Crystal & Symmetry & System & Theory & Remark & Result & expt. \\
\hline
BiKZn & P4/nmm, #129 & neutral Bi on the Zn site (Bi_Zn), 24 atoms per supercell & LDA & - & calculated gap between the highest occupied and lowest unoccupied levels 0.000 eV & - \\
C3NbTa2 (010) & Immm, #71 & slab thickness = 8.9 Å & LDA & doubtful: it includes the strain energy of another functional's geometry & surface energy per unit area 1.92 J m-2 & - \\
La2S3 & Pnma, #62 & - & LDA & - & calculated E_g 0.73 eV & La2S3 (phase not stated): band gap = 2.7 eV \\
As2Cd2Sr & P-3m1, #164 & Na substitutional on Sr (Na_Sr), (0001) biaxial strain ε_∥ = +1.2% (ordered-cell indexing), 1 of 6 sublattice sites & GGA-PBEsol & - & cell length a 4.495 Å; lattice parameter c 7.269 Å; mean dopant–neighbour distance over the 6 closest atoms 3.157 Å; ΔV_atom/V_atom -0.066 % & - \\
AlCu (110) & P4/mmm, #123 & slab thickness = 7.9 Å & WC & - & DOS within ~0.2 eV of E_F 0.468 states/eV per atom & - \\
ordered In1.5Al0.5O3 & R3, #146 & neutral Al self-interstitial (Al_i), relative to the pure elements, supercell of 40 atoms & MACE-MPA-0 (machine-learned potential) & - & E_form 0.70 eV & - \\
CHf2N & P-3m1, #164 & neutral C on the N site (C_N), 36 atoms per supercell & RPBE & - & DOS within ~0.4 eV of E_F 0.295 states/eV per atom & - \\
V5Si3 & P63/mcm & neutral V vacancy (15-fold site), 32-atom cell, V-rich & r²SCAN & doubtful: it includes the strain energy of another functional's geometry & E_form 2.87 eV & - \\
Al3Ta & - & (100)-cut slab, roughly 8 Å in thickness, outermost Al sites occupied by Ga & GGA-PBEsol & - & work function φ 4.31 eV & - \\
CaGeSr (001) & Pnma, #62 & slab thickness = 9.2 Å & HSE06@PBE & - & E_vac − E_CBM 2.29 eV & - \\
Ge2MgO4Zn & Cmmm, #65 & - & MACE-MPA-0 (machine-learned potential) & - & highest zone-center phonon frequency of the computed cell 423.7 cm-1 & - \\
InSe & R3m, #160 & two-dimensional crystal, N = 2 layers & optB88-vdW & - & hole effective mass (harmonic mean over directions) 2.334 m_e & - \\
CoO3Y (11-20) & R-3c, #167 & slab thickness = 7.9 Å & LDA & - & work function φ 5.45 eV & - \\
Al4As3GaSb2 & Cm, #8 & Sn substitutional on Sb (Sn_Sb) (site 1 of 2), on 1 of 6 sublattice sites & r²SCAN & - & energy of substitution 1.31 eV & - \\
willemite-II N4Si3 & - & - & MACE-MPA-0 (machine-learned potential) & - & V/N 9.8 Å³ per atom & N4Si3 (P63/m): volume = 10.39 Å³/atom (150 K, diffraction) \\
zinc-blende InAs & F-43m & - & GGA-PBEsol & - & V/N 28.3 Å³ per atom & volume = 27.79 Å³/atom (diffraction) \\
AsCaLi (10-10) & P-62m, #189 & slab thickness = 6.2 Å & HSE06@PBE & - & E_vac − E_CBM 2.39 eV & - \\
Ag2Al5Cu2Ni (010) & Cm, #8 & slab thickness = 8.2 Å & GGA-PBE & doubtful & DOS within ~0.2 eV of E_F 0.330 states/eV per atom & - \\
GaSbSrZr (010) & Amm2, #38 & slab thickness = 4.2 Å & GGA-PBE & - & average nearest-neighbor distance 2.874 Å; film thickness (nucleus to nucleus) 3.655 Å; separation of the closest pair of atoms 2.657 Å & - \\
P-AuBr & - & two-dimensional crystal, N = 3 layers & rev-vdW-DF2 & - & VBM depth below vacuum 5.49 eV & - \\
C2HfSi & P3m1, #156 & - & r²SCAN & - & cell length a 3.365 Å; lattice parameter c 5.339 Å; calculated density 7.314 g/cm^3; average nearest-neighbor distance 1.946 Å; separation of the closest pair of atoms 1.848 Å & - \\
In2PAs & R-3m & (11-20) surface, 9.8 Å film & GGA-PBEsol & - & work function φ 4.58 eV & - \\
Si3GeN4O2 & P1 & - & GGA-PBEsol & - & V/N 12.4 Å³ per atom & - \\
Cs2I6LiSb & Amm2, #38 & - & GGA-PBE & - & V/N 46.9 Å³ per atom & - \\
ordered Mg0.75Zn0.25O & Pm-3m, #221 & Ag substitutional on Zn (Ag_Zn), on 1 of 4 sublattice sites & GGA-PBE & - & energy of substitution 3.50 eV & - \\
rhombohedral Bi (0001) & R-3m, #166 & slab thickness = 11.6 Å & r²SCAN & - & DOS within ~0.2 eV of E_F 0.117 states/eV per atom & - \\
N3Nb4Ta2 & C2/m, #12 & - & GGA-PBEsol & - & V/N 13.2 Å³ per atom & - \\
CoNiSi4 & I41/amd & (110) surface, 7.6 Å film & r²SCAN & doubtful: it includes the strain energy of another functional's geometry & surface energy per unit area 1.76 J m-2 & - \\
Al3P2As & I-4m2 & (100) surface, 3.9 Å film & vdW-DF-C09 & - & VBM depth below vacuum 5.74 eV & - \\
AuSe (010) & C2/m, #12 & slab thickness = 7.5 Å & GGA-PBEsol & - & work function φ 4.99 eV & - \\
In6AsSb5 & Cm & - & GGA-PBE & - & formation energy from the elements -0.13 eV per atom & - \\
HfTi2N2O & I4mm & - & SevenNet-0 (machine-learned potential) & - & lowest optical phonon frequency at Γ (imaginary shown as negative) 57.88 cm-1 & - \\